compound & space group & system & theory & result & experiment \\
\hline
AlN & F$\bar{4}$3m, no. 216 & ε$_{biax}$ = +2.25% in the (111) plane, all other strains zero & GW (G0W0 from PBEsol) & calculated band gap 4.6 eV & unstrained AlN (zincblende, F-43m): band gap 5.4 eV (0 K) \\
WMoS4 & P-3m1 & -3% biaxial strain in the (0001) plane, other dimensions held & PBE+D3(BJ) & strain energy 31.58 meV/atom; average in-plane stress (tensile positive) -10.11 GPa & - \\
rutile VO$_2$ & - & under uniaxial strain of +2% in the [001] direction & PBEsol & volume per atom 10 A^3/atom & unstrained VO2 (P42/mnm): volume 9.77 Å³/atom (diffraction) \\
Li$_2$CaSi & Pm$\bar{3}$m, no. 221 & - & PBE & density of electronic states g(E) within roughly 0.4 eV on either side of the Fermi level 0.449 states/eV per atom; highest Γ-point phonon frequency of the simulation cell 457.9 cm^-1; total-energy difference E − E(ordered Fm$\bar{3}$m) 249.3 meV/atom & - \\